[DFT-HSE06] TlInPBi in Cc: atomic volume = 32 Å3/atom
[DFT-r2SCAN] nickel monoaluminide in Pmmn: minimum optical phonon frequency ω_min at the Γ point (imaginary modes negative) = 139.4 cm^-1, λe-ph = 0.226, electron MFP at 300 K = 13.14 nm
[HSEsol] Ag2CuAsSe4 in I-4: calculated electronic band gap = 0.5 eV
[DFT-HSE06] strontium telluride in Pm-3m, on the lattice of BaTe (remark: without LO-TO splitting): highest phonon wavenumber at q = 0 (without LO–TO splitting) = 36 cm^-1
[PET-OMat-S (machine-learned potential)] SrPbMo2O8 in I-4: S-wave velocity of the polycrystalline material = 2.167 km s⁻¹, Debye temperature from elastic constants = 290.7 K
[DFT-r2SCAN] MgY2Zn in Fm-3m: intrinsic resistivity at 300 K = 68 micro-ohm cm
[rigid-ion Morse (force field)] rock-salt CaO in Fm-3m, +3% uniaxial strain along [110], other dimensions held: E_strain = 7.258 meV per atom, axial stress under uniaxial loading (tensile positive) = 5.502 GPa
[r2SCAN+D3(BJ)+SOC] HfNb2Mo3 in Cmmm, on the lattice of TaNb2Mo3: N(E) within ~0.2 eV of EF = 0.823 states/eV per atom
[r2SCAN+rVV10] Ti3Se5Te in P3m1: E_f = -1.2 eV atom⁻¹
[DFT-PBEsol] NaAg3Br3I in Cm: longitudinal sound velocity vl (polycrystalline) = 2.104 km s⁻¹, S-wave velocity of the polycrystalline material = 0.856 km s⁻¹, Debye temperature from elastic constants = 91.69 K
[DFT-PBEsol] AgGaCl3Br in P1: electron effective mass m* = 0.46 mₑ
[PET-OMat-S (machine-learned potential)] h-BN-type zinc(II) oxide in P6_3/mmc: atomic volume = 12 Å3/atom [experiment: ZnO (P63mc): volume = 11.90 Å³/atom (298 K, diffraction)]
[PET-MAD-S 1.6 (machine-learned potential)] Ga4B2As5Sb in P3m1: atomic volume = 20 Å3/atom
[DFT-r2SCAN] NaLa2TaS4O2 in P1: average ε∞ = 5.812, directionally averaged long-wavelength refractive index = 2.411
[DFT-r2SCAN] nickel diarsenide in C2/c (remark: doubtful): hole effective mass (harmonic mean over directions) = 0.758 mₑ
[DFT-r2SCAN] Sc5AuS8 in F-43m: atomic volume = 22 Å3/atom
[DFT-PBEsol] CaHfCu4Al2 in P-6m2: compression modulus = 87 GPa
[SCAN] 2H-CuAlO2 in P63/mmc: atomic volume = 10 Å3/atom [experiment: volume = 9.99 Å³/atom (diffraction)]
[DFT-r2SCAN] IrCu3 in Pmmm: λe-ph = 0.428, electron MFP at 300 K = 8.845 nm
[DFT-HSE06] SrCaF4 in I4_1/amd: atomic volume = 15 Å3/atom
[HSE06+D3] Bi2STeCl2 in P3m1: calculated lowest direct band-gap energy E_dir = 1.704 eV
[DFT-r2SCAN] ZrSiNbN3 in P3m1: calculated electronic band gap = 0.0 eV
[PBEsol+SOC] rock-salt GaTe in Fm-3m: N(E) within ~0.2 eV of EF = 0.388 states/eV per atom, mean Fermi velocity ⟨vF⟩ = 11.68 10⁵ m/s
[DFT-PBEsol] Cs4Sr4AsPBi2 in I4mm: atomic volume = 43 Å3/atom